{"compound": "ScHf2Nb", "space_group": "Pmm2", "system": "+1.5% biaxial strain in the (001) plane", "method": "PBE", "density of states within about 0.2 eV of the Fermi level [states/eV per atom]": 0.959, "mean Fermi velocity [10⁵ m/s]": 2.822, "energy relative to the unstrained cell [meV/atom]": 4.937, "mean in-plane stress, positive in tension [GPa]": 2.610}
{"compound": "Fe2CoPd", "space_group": "I4/mmm", "method": "PET-OMat-S (machine-learned potential)", "bulk modulus [GPa]": 142}
{"compound": "SnGeSe2", "system": "atomically thin sheet, biaxially strained in plane by +2.4%", "method": "PW91", "calculated band gap [eV]": 1.30}
{"compound": "LiNbO3-type MgSiO3", "system": "under uniaxial strain of -2.4% in the [1-100] direction", "method": "rigid-ion Morse (force field)", "energy relative to the unstrained cell [meV/atom]": 4.824, "uniaxial stress, positive in tension [GPa]": -7.401}
{"compound": "Fe2Ni", "space_group": "P-3m1", "method": "PET-OMat-S (machine-learned potential)", "formation energy [eV/atom]": 0.04}
{"compound": "MgSiN2", "space_group": "P3m1", "system": "using the MgGeN2 cell parameters", "method": "r2SCAN", "calculated smallest direct gap [eV]": 1.534, "lab value": "MgSiN2 (Pna21): smallest direct gap 6.35 eV (film, optical transmittance)"}
{"compound": "La2MgIn9", "space_group": "P-3m1", "system": "biaxial ε_∥ = -1.5%, (0001) plane", "method": "r2SCAN", "density of states within about 0.4 eV of the Fermi level [states/eV per atom]": 0.437, "energy relative to the unstrained cell [meV/atom]": 4.465, "mean in-plane stress, positive in tension [GPa]": -1.895}
{"compound": "TaZnB4", "space_group": "Pmmm", "method": "PBE", "bulk modulus [GPa]": 237}